{"compound": "Ti2SiGeO8", "space_group": "No. 71", "system": "+1% biaxial strain in the (001) plane", "method": "DFT-r2SCAN", "a [angstrom]": 5.744, "b-axis length [angstrom]": 6.370, "unit-cell parameter c [angstrom]": 6.329, "theoretical density [g/cm3]": 4.652, "nearest-neighbor distance averaged over all atoms [angstrom]": 1.856, "smallest first-neighbour distance of germanium [angstrom]": 1.895}
{"compound": "Y4FeGa6Ge6", "space_group": "No. 229", "method": "DFT-PBE", "a [angstrom]": 8.621}
{"compound": "Cs2LiScCl6", "space_group": "No. 166", "method": "DFT-r2SCAN", "a [angstrom]": 7.309, "unit-cell parameter c [angstrom]": 35.96, "theoretical density [g/cm3]": 3.177, "nearest-neighbor distance averaged over all atoms [angstrom]": 2.734, "expt.": "a = 7.3, c = 36.01 Å (12L, powder X-ray diffraction)"}
{"compound": "Cs2V2O3F2", "space_group": "No. 12", "method": "PBE+U", "a [angstrom]": 12.38, "b-axis length [angstrom]": 8.976, "unit-cell parameter c [angstrom]": 7.101, "conventional unit-cell parameter β [deg]": 91.90}
{"compound": "NiB2O4F", "space_group": "No. 145", "method": "PBE+U", "a [angstrom]": 6.783, "unit-cell parameter c [angstrom]": 6.093}
{"compound": "La2TiO5", "space_group": "No. 62", "system": "-3% uniaxial strain along [100]", "method": "DFT-PBE", "a [angstrom]": 10.73, "b-axis length [angstrom]": 3.955, "unit-cell parameter c [angstrom]": 11.71, "theoretical density [g/cm3]": 5.425, "nearest-neighbor distance averaged over all atoms [angstrom]": 2.079, "smallest first-neighbour distance of lanthanum [angstrom]": 2.392, "expt.": "La2TiO5 (Pnma): a = 11.009, b = 3.943, c = 11.406 Å (diffraction, on the paper's own axes); unstrained La2TiO5 (Pnma): density = 5500 kg/m³"}
{"compound": "In3GaSe3S", "space_group": "No. 156", "system": "-3% biaxial strain in the (0001) plane", "method": "PBE+D3(BJ)", "a [angstrom]": 3.811, "unit-cell parameter c [angstrom]": 16.68, "theoretical density [g/cm3]": 5.406, "nearest-neighbor distance averaged over all atoms [angstrom]": 2.558, "smallest first-neighbour distance of indium [angstrom]": 2.520, "largest In–ligand distance in the first coordination shell [angstrom]": 2.779}
{"compound": "W2MoTaN4", "space_group": "No. 156", "system": "-2.4% uniaxial strain along [1-100]", "method": "DFT-PBEsol", "a [angstrom]": 2.801, "unit-cell parameter c [angstrom]": 11.58, "theoretical density [g/cm3]": 14.55, "nearest-neighbor distance averaged over all atoms [angstrom]": 2.144, "smallest first-neighbour distance of tantalum [angstrom]": 2.218, "largest Ta–ligand distance in the first coordination shell [angstrom]": 2.259}
{"compound": "Sr2HfTiO6", "space_group": "No. 25", "method": "DFT-r2SCAN", "a [angstrom]": 4.026, "b-axis length [angstrom]": 7.971, "unit-cell parameter c [angstrom]": 4.057, "theoretical density [g/cm3]": 6.346, "nearest-neighbor distance averaged over all atoms [angstrom]": 2.103, "smallest first-neighbour distance of titanium [angstrom]": 1.856}
{"compound": "Si4CGe3", "space_group": "No. 38", "method": "DFT-PBEsol", "a [angstrom]": 3.713, "b-axis length [angstrom]": 7.472, "unit-cell parameter c [angstrom]": 10.53, "theoretical density [g/cm3]": 3.892, "nearest-neighbor distance averaged over all atoms [angstrom]": 2.165, "smallest first-neighbour distance of germanium [angstrom]": 2.301}
{"compound": "TaWTi2N4", "space_group": "No. 156", "system": "+1.6% uniaxial strain along [0001]", "method": "DFT-PBEsol", "a [angstrom]": 2.867, "unit-cell parameter c [angstrom]": 22.49, "theoretical density [g/cm3]": 10.71, "nearest-neighbor distance averaged over all atoms [angstrom]": 2.162, "smallest first-neighbour distance of tantalum [angstrom]": 2.204, "largest Ta–ligand distance in the first coordination shell [angstrom]": 2.231}
{"compound": "Pb3S2Se", "space_group": "Immm", "method": "DFT-PBEsol", "a [angstrom]": 4.218, "b-axis length [angstrom]": 5.978, "unit-cell parameter c [angstrom]": 12.66, "theoretical density [g/cm3]": 7.954, "nearest-neighbor distance averaged over all atoms [angstrom]": 2.955}